Computed values

Task: estimate the r²SCAN result for Ti (Fm-3m).
Answer: density of states within about 0.4 eV of the Fermi energy 1.538 states/eV per atom

Task: estimate the GGA-PBEsol result for TaNbWZn (I4/mmm).
Answer: average volume per atom 16.1 Å³/atom

Q: What does r2SCAN+D3(BJ)-ATM give for Si2N2O (Cc)?
A: The static k value is 6.4.
Experiment gives Si2N2O (orthorhombic, Cmc21) a static permittivity of 6.1 (ceramic, sintered with Li2O additive).

Task: estimate the r²SCAN result for SrThBr6 (R-3) (remark: without LO-TO splitting).
Answer: ω_max(Γ) 187 cm-1

Task: estimate the MACE-MPA-0 (machine-learned potential) result for MgPdGa (I4mm) (remark: without LO-TO splitting).
Answer: ω_max(Γ) 263 cm-1

Q: What does HSE06+D3(BJ) give for CdI2-type HfSe2 (-1.6% [11-20] uniaxial strain) (remark: without LO-TO splitting)?
A: The ω_max(Γ) is 238 cm-1.

Q: What does PET-OMat-S (machine-learned potential) give for alpha-AgGaO2 (+4.5% shear deformation between [1-100] and [11-20])?
A: The total energy per atom referenced to zero strain is 5.449 meV per atom and the shear stress is 3.096 GPa.

Task: estimate the LDA result for CsLiMgO2 (C2/m).
Answer: calculated electronic band gap 3.89 eV

Task: estimate the HSE06+D3(BJ) result for AlBr2I (P-1) (at 2 GPa) (remark: without LO-TO splitting).
Answer: ω_max(Γ) 472 cm-1

Q: What does SCAN give for VRhSb (F-43m) (under 5 GPa pressure)?
A: The calculated electronic band gap is 0.00 eV.

Q: What does r2SCAN+SOC give for TiMoCN (R-3m) (on the lattice of TiNbCN)?
A: The density of states within about 0.2 eV of the Fermi energy is 0.538 states/eV per atom.

Task: estimate the r²SCAN result for La6ZnGaIn4 (I4/mmm).
Answer: calculated electronic band gap 0.00 eV

Q: What does vdW-DF-cx give for YRe2Ga2C (P4/mmm)?
A: The average volume per atom is 15.7 Å³/atom.

Q: What does GGA-PBEsol give for SrCuZn2Ga (Imm2) (remark: without LO-TO splitting)?
A: The ω_max(Γ) is 194 cm-1.

Q: What does rVV10 give for TiSn3S6Te2 (P3m1)?
A: The C33 is 36.58 GPa, the C44 is 8.91 GPa and the ν_VRH is 0.295.

Q: What does r²SCAN give for Bi2AlO4F (C2/m)?
A: The calculated electronic band gap is 3.34 eV.

Q: What does MACE-MPA-0 (machine-learned potential) give for Sr2Sn3O8 (C2/m)?
A: The Voigt–Reuss–Hill shear modulus is 41.27 GPa, the Hill Young's modulus E_H is 108.9 GPa, the maximum zone-centre vibrational frequency of the computational cell is 567.4 cm-1, the ν_VRH is 0.319, the longitudinal wave speed c_L in a polycrystal is 5.337 km/s and the transverse wave speed c_T in a polycrystalline solid is 2.750 km/s.

Q: What does r²SCAN give for ScAl3N4 (Pm) ((100)-plane biaxial strain: +3%)?
A: The average volume per atom is 11.6 Å³/atom.

Q: What does PET-OMAD-S (machine-learned potential) give for CsLiPtF6 (P312)?
A: The average volume per atom is 17.7 Å³/atom.

Q: What does AM05 give for HgZn2CdSSe3 (Cm) ((001)-plane biaxial strain: -0.75%)?
A: The calculated E_g (direct) is 0.523 eV.

Q: What does TM give for LaYO4 (P1) (+4.5% biaxial strain in the (010) plane)?
A: The total energy per atom referenced to zero strain is 29.15 meV per atom and the ⟨σ_∥⟩ (tension positive) is 7.169 GPa.

Task: estimate the PET-OMat-S+D3(BJ) (machine-learned potential) result for Sr5Se4Te (I4/m).
Answer: C44 19.16 GPa, ν_VRH 0.228, longitudinal wave speed c_L in a polycrystal 4.053 km/s, transverse wave speed c_T in a polycrystalline solid 2.405 km/s and θ_D from the mean sound velocity 251.5 K

Q: What does r²SCAN give for β-Nb2N?
A: The a-axis lattice constant is 5.299 Å, the cell parameter along the c axis is 4.984 Å, the density is 8.213 g/cm³ and the average nearest-neighbor distance ⟨d_NN⟩ is 2.160 Å.
When it is measured, a = 5.267, c = 4.987 Å. When Nb2N (hexagonal, P63/mmc) is measured, the density is 8.3 g/cm³.

Q: What does HSE06 give for LaAlSeS (Pm) ((001)-plane biaxial strain: +1.6%) (remark: without LO-TO splitting)?
A: The ω_max(Γ) is 328 cm-1.